Simulation summary

Q: What does DFT-HSE06 give for Eu₂AlSiO₆ (P4/mmm)?
A: The heat of formation is -3.01 eV/atom.

When La2CoMnO6 (P21/c) is measured, the saturation moment per atom is 0.568 μB (powder, 5 K, vibrating-sample magnetometry at 5 T).
Q: What does r2SCAN+U give for La₂CoMnO₆ (lanthanum cobalt manganese oxide) (C2/m)?
A: The net magnetization is 0.60 μB per atom.

Q: What does r2SCAN+rVV10 give for Na₂AgBi (Cmcm)?
A: The shear modulus μ is 15.3 GPa and the Young's modulus is 38.3 GPa.

Task: estimate the DFT-r2SCAN result for PmMg₃Bi₃ (P6₃/mmc).
Answer: D_calc 6.24 g/cc and decomposition energy ΔEd (compound minus competing phases) 46 meV atom⁻¹

Q: What does r2SCAN, from the elastic constants give for Cs₂NaTlF₆ (Fm-3m)?
A: The longitudinal elastic wave velocity of the polycrystalline aggregate is 3.49 km s⁻¹, the vt (polycrystal) is 1.95 km s⁻¹ and the elastic Debye temperature is 245 K.

Task: estimate the DFT-r2SCAN result for Mn₂RuPd₄Pt₅ (Cmmm).
Answer: D_calc 14.90 g/cc, decomposition energy ΔEd (compound minus competing phases) 46 meV atom⁻¹, cohesive energy 5.08 eV/atom and total DOS at the Fermi energy 0.66 per eV per atom

Experiment gives LiF (Fm-3m) a formation enthalpy of -616 kJ/mol (298.15 K).
Task: estimate the DFT-r2SCAN result for LiF (lithium fluoride) (P-6m2).
Answer: heat of formation -3.14 eV/atom

Task: estimate the DFT-r2SCAN result for LiNiIn₂ (Fm-3m).
Answer: D_calc 7.64 g/cc, decomposition energy ΔEd (compound minus competing phases) 22 meV atom⁻¹, cohesive energy 3.03 eV/atom and total DOS at the Fermi energy 0.25 per eV per atom

Task: estimate the DFT-r2SCAN result for NaRuP (P4/nmm) (spin polarization neglected).
Answer: shear modulus μ 44 GPa and Young's modulus 111 GPa

Task: estimate the DFT-r2SCAN result for LiMgNbVO4 (Pnma).
Answer: net magnetization 0.00 μB per atom

Task: estimate the HSE06 with spin-orbit coupling result for Cs₂NiP₂ (Cmcm).
Answer: calculated VBM–CBM gap 1.63 eV

Task: estimate the r2SCAN0 result for RbLi4F5 (I-4).
Answer: heat of formation -3.09 eV/atom

Task: estimate the r2SCAN+rVV10 result for RbAlS₂ (C2).
Answer: volume 25.3 Å³ per atom

Task: estimate the DFT-r2SCAN result for tetragonal perovskite PbVO₃.
Answer: D_calc 7.44 g/cc, decomposition energy ΔEd (compound minus competing phases) 24 meV atom⁻¹ and cohesive energy 5.33 eV/atom

In experiments on Cs2TaCl6 (Fm-3m), the formation enthalpy is -1711 kJ/mol (single crystal, 298 K).
Q: What does rev-vdW-DF2 give for Cs₂TaCl₆ (Fm-3m)?
A: The heat of formation is -1.87 eV/atom.

Q: What does r2SCAN+rVV10 give for BaFeO2F (P63/mmc)?
A: The current spin polarization P (maximized over direction) is 0.0 %, the maximal altermagnetic spin-splitting energy is 0.00 eV, the average altermagnetic (AM) splitting of opposite-spin bands is 0.000 eV and the energy of the lowest non-altermagnetic order relative to the lowest altermagnetic order is -0.2 meV per magnetic atom.